Calculated properties

* Cd2TeS [I-42d], conduction electrons: r2SCAN+SOC thermopower at 600 K for a doping level of 1e+18 cm⁻³ -314 μV/K, thermopower at 600 K for a doping level of 1e+19 cm⁻³ -140 μV/K, thermopower at 600 K for a doping level of 1e+20 cm⁻³ -44 μV/K
* SrTa2O6 [P-31m], hole-type charge carriers: r2SCAN+SOC thermopower at 900 K for a doping level of 1e+18 cm⁻³ 856 μV/K, thermopower at 900 K for a doping level of 1e+19 cm⁻³ 658 μV/K, thermopower at 900 K for a doping level of 1e+20 cm⁻³ 459 μV/K, thermopower at 900 K for a doping level of 1e+21 cm⁻³ 262 μV/K
* Ca6RuO8 [Fm-3m]: r2SCAN phonon cutoff frequency 586 1/cm, highest LO phonon frequency at Γ 585 1/cm, phonon band center 316 1/cm, Debye temperature θD from the average phonon frequency 606 K, maximum phonon gap 0 1/cm, zero-point vibrational energy (ZPVE) 58.8 meV per atom
* Ca3LaP3 [P2_13]: r2SCAN calculated direct band gap 1.56 eV
* Y2(CN2)3 [C2/m], conduction electrons: HSE06+SOC peak thermoelectric power factor per relaxation time at 300 K 14 ×10¹⁰ W/(m K² s), peak thermoelectric power factor per relaxation time at 600 K 26 ×10¹⁰ W/(m K² s), peak thermoelectric power factor per relaxation time at 900 K 37 ×10¹⁰ W/(m K² s)
* Mg2SnSiN4 [I-42m]: r2SCAN highest longitudinal piezoelectric constant e 0.75 C/m², largest longitudinal piezoelectric modulus d 3.0 pC/N, max. piezo charge constant d (shear mode) 6.0 pC/N, magnitude of the hydrostatic piezoelectric coefficient dh 0.0 pC/N, maximum longitudinal piezoelectric voltage coefficient g33* 36.5 mV m/N, maximum thickness-mode electromechanical coupling coefficient k_t² 2.1 %
* Ti3AlC2 [P63/mmc]: r2SCAN (remark: without LO-TO splitting) highest optical phonon frequency at Γ 673 1/cm; vs measured: highest zone-centre phonon = 663 cm⁻¹ (by Raman scattering)
* YAl7N8 [Cm], conduction electrons: HSE06+SOC thermopower at 300 K for a doping level of 1e+18 cm⁻³ -336 μV/K, thermopower at 300 K for a doping level of 1e+19 cm⁻³ -154 μV/K, thermopower at 300 K for a doping level of 1e+20 cm⁻³ -43 μV/K
* BaYAgTeSe2 [Cmcm]: r2SCAN+SOC intrinsic σ/τ along the a axis at 600 K 8.9e-05 ×10¹⁸ per Ω m s, intrinsic σ/τ along the a axis at 900 K 0.0073 ×10¹⁸ per Ω m s, intrinsic b-axis conductivity normalised by the relaxation time τ at 600 K 1.3e-05 ×10¹⁸ per Ω m s, intrinsic b-axis conductivity normalised by the relaxation time τ at 900 K 0.0011 ×10¹⁸ per Ω m s, σc/τ (undoped, 600 K) 4.4e-05 ×10¹⁸ per Ω m s, σc/τ (undoped, 900 K) 0.0035 ×10¹⁸ per Ω m s
* Cu2InAlTe4 [I-42m]: r2SCAN+SOC (remark: The undoped crystal's own electrons and holes change the coefficient by 10 μV/K or more up to 10¹⁸ per cm³ at 600 K and up to 10¹⁹ at 900 K, and the second set's often at heavier doping and lower temperature too. Those values, of which some even have their sign reversed, hang on the gap, and on giving electrons and holes the same relaxation time. r2SCAN usually makes a gap too narrow. HSE06 gives these bands a gap of 1.00 eV) undoped thermopower S at 300 K with relaxation time inversely proportional to the DOS -643 μV/K, undoped thermopower S at 600 K with relaxation time inversely proportional to the DOS -365 μV/K, undoped thermopower S at 900 K with relaxation time inversely proportional to the DOS -256 μV/K
* AlAsO3 [R-3]: r2SCAN+rVV10 constant-volume specific heat capacity at 298 K 0.572 J/g·K
* sulvanite-type Cu3TaTe4, for T = 600 K: r2SCAN+rVV10 ω at 50% κph accumulation 33 1/cm, ω at 90% κph accumulation 59 1/cm
* SrYAuTe3 [P21/m]: r2SCAN+SOC (remark: The undoped crystal's own electrons and holes change the coefficient by 10 μV/K or more up to 10¹⁸ per cm³ at 600 K and up to 10¹⁹ at 900 K, and the second set's often at heavier doping and lower temperature too. Those values hang on the gap, and on giving electrons and holes the same relaxation time. r2SCAN usually makes a gap too narrow. HSE06 gives these bands a gap of 0.79 eV) thermopower S at 300 K (undoped, direction of third-highest electrical conductivity) 84 μV/K, thermopower S at 600 K (undoped, direction of third-highest electrical conductivity) -6 μV/K, thermopower S at 900 K (undoped, direction of third-highest electrical conductivity) -39 μV/K
* Zr2NiAs2 [P6_3/mmc]: r2SCAN+SOC (remark: The undoped crystal's own electrons and holes change the coefficient by 10 μV/K or more up to 10²¹ per cm³ at 300 K, up to 10²¹ at 600 K and up to 10²¹ at 900 K, and the second set's often at heavier doping and lower temperature too. Those values, of which some even have their sign reversed, hang on the overlap, and on giving electrons and holes the same relaxation time. r2SCAN can close a real gap. HSE06 gives these bands no gap) intrinsic σ/τ along the a axis at 300 K 100 ×10¹⁸ per Ω m s, intrinsic σ/τ along the a axis at 600 K 110 ×10¹⁸ per Ω m s, intrinsic σ/τ along the a axis at 900 K 110 ×10¹⁸ per Ω m s, σc/τ (undoped, 300 K) 100 ×10¹⁸ per Ω m s, σc/τ (undoped, 600 K) 110 ×10¹⁸ per Ω m s, σc/τ (undoped, 900 K) 110 ×10¹⁸ per Ω m s
* Nb5Pd4As4 [I4/m]: PBEsol ωp (E ∥ a) 2.4 eV, c-axis plasma frequency 2.6 eV
* 3R-GaSe, hole-type charge carriers: PBEsol on HSE06 bands+SOC drift mobility at 300 K 130 cm²/(V s), density-of-states-weighted mobility at 300 K 62 cm²/(V s), diffusivity D (T = 300 K) 3.4 cm²/s, carrier momentum relaxation time τm at T = 300 K 27 fs, relative contribution of the acoustic branches to electrical resistivity (nearest 5%) 20, conductivity effective mass at 300 K 0.38 mₑ